Calculated properties

Within r2SCAN+rVV10, a freestanding sheet of MnPd2O6 (P-31m, #162) (thickness 1 layer) is found to have a net spin moment of 0.33 μB per atom.

Within LDA+U, a (0001)-oriented surface of PuCl3 (P6_3/m, #176) (d_slab = 6.2 Å) is found to have a net spin moment of 1.25 μB per atom.

Within r²SCAN, the (10-11) surface of Mn3Ga4 (R-3m) (3.5 Å film) is found to have a net spin moment of 1.59 μB per atom.

Within r2SCAN+rVV10, a (010)-oriented surface of Fe2CoNi3 (Cmmm, #65) (d_slab = 5.2 Å) is found to have a net spin moment of 1.71 μB per atom.

Within GGA-PBEsol, a (001)-oriented surface of Fe2Pt4Pd3 (C2/m, #12) (d_slab = 15.4 Å) is found to have a net spin moment of 0.92 μB per atom.

Within LDA, a (100)-oriented surface of VO2 (I4/m, #87) (d_slab = 5.0 Å) is found to have a net spin moment of 0.33 μB per atom.

Within GGA-PBEsol, Ni6Co8AlRu (I4/mmm, #139) is found to have a net spin moment of 0.92 μB per atom.

A (10-10)-oriented surface of Zr2Fe3Si (P6_3/mmc, #194) (d_slab = 12.8 Å) was studied in HSE06, where its net spin moment equals 0.99 μB per atom.

The (100) surface of Cd4FeOSe4 (I-4) (4.5 Å film) was studied in LDA, where its net spin moment equals 0.41 μB per atom.

Within HSE06, a (110)-oriented surface of Zr4MnRh3 (P4/mmm, #123) (d_slab = 6.8 Å) is found to have a net spin moment of 0.34 μB per atom.

A (110)-oriented surface of Mg3Sc4Rh (P4/mmm, #123) (d_slab = 4.6 Å) was studied in r²SCAN (remark: doubtful), where its net spin moment equals 0.02 μB per atom.

Within PBEsol+SOC, the (001) surface of CuZrF6 (C2/m) (4.1 Å film) is found to have a net spin moment of 0.12 μB per atom.

Within GGA-PBEsol, IrNi5 (Cm) is found to have a net spin moment of 0.58 μB per atom.

Within HSEsol, a (001)-oriented surface of CaCoF4 (I4_1/a, #88) (d_slab = 8.2 Å) is found to have a net spin moment of 0.50 μB per atom.

Co3AgCu2 (P3m1) was studied in r²SCAN, where its net spin moment equals 0.93 μB per atom.

A (10-11)-oriented surface of IrPt3Ni3 (R-3, #148) (d_slab = 11.0 Å) was studied in LDA, where its net spin moment equals 0.37 μB per atom.

A (11-20)-oriented surface of Rh3Co4 (R-3m, #166) (d_slab = 3.9 Å) was studied in r2SCAN+rVV10, where its net spin moment equals 1.66 μB per atom.

TaV2WTe8 (Imm2, #44) was studied in rVV10, where its net spin moment equals 0.15 μB per atom.

Within HISS, a (010)-oriented surface of Fe3Si4 (C2/m, #12) (d_slab = 9.0 Å) is found to have a net spin moment of 1.07 μB per atom.

A (010)-oriented surface of Cr2O3 (Immm, #71) (d_slab = 3.9 Å) was studied in GGA-PBEsol (remark: not the ground state), where its net spin moment equals 1.20 μB per atom.

A (010)-oriented surface of CrCo5 (Amm2, #38) (d_slab = 7.4 Å) was studied in GGA-PBEsol (remark: doubtful: the cells may be in different spin or electronic states, so their differences needn't come from the stated change), where its net spin moment equals 0.91 μB per atom.

Within GGA-PBEsol, Mg2ZrFeRh4 (P4/mmm, #123) is found to have a net spin moment of 0.53 μB per atom.

Within GGA-PBEsol, PtPdNi2 (R-3m, #166) is found to have a net spin moment of 0.39 μB per atom.

The (001) surface of MnSe2O5 (C2/c) (5.1 Å film) was studied in r2SCAN+rVV10, where its net spin moment equals 0.62 μB per atom.

Within AM05, a (311)-oriented surface of L12 FePd3 (Pm-3m, #221) (d_slab = 5.8 Å) is found to have a net spin moment of 1.06 μB per atom.

A (100)-oriented surface of NbNiSi2 (P4/nmm, #129) (d_slab = 7.1 Å) was studied in GGA-PBEsol, where its net spin moment equals 0.00 μB per atom.

Within LDA, Fe2NiP (I-4, #82) is found to have a net spin moment of 0.93 μB per atom.

A (110)-oriented surface of Fe3Pt2Ni (P4/mmm, #123) (d_slab = 7.5 Å) was studied in LDA, where its net spin moment equals 1.66 μB per atom.

A (010)-oriented surface of W3CrB4 (Imm2, #44) (d_slab = 7.7 Å) was studied in HSE06, where its net spin moment equals 0.31 μB per atom.

A (100) film of CrP (about 9 Å thick, with Mn for the outermost Cr) was studied in GGA-PBEsol, where its net spin moment equals 0.54 μB per atom.

UIrSi3 (I4mm) was studied in HSE12s, where its net spin moment equals 0.55 μB per atom. As measured, UIrSi3 (I4mm) has a saturation moment per atom of 0.132 μB (single crystal, in a saturating field, along c, 2 K, magnetisation).

H4MnO2Cl2 (C2/m) was studied in SCAN (remark: not the ground state), where its net spin moment equals 0.56 μB per atom.